{"formula": "CsLiO", "sg": "P63/mmc", "xc": "optB88-vdW", "remark": "without LO-TO splitting", "highest phonon wavenumber at q = 0 (without LO–TO splitting) [cm⁻¹]": 514}
{"formula": "trigonal Te", "sg": "P3_121, No. 152", "case": "-2% isotropic strain within the (0001) plane", "xc": "PBE+D3(BJ)", "remark": "without LO-TO splitting", "highest phonon wavenumber at q = 0 (without LO–TO splitting) [cm⁻¹]": 124, "observed": "unstrained Te (crystalline tellurium, P3121): highest zone-centre phonon 142 cm⁻¹ (Raman scattering)"}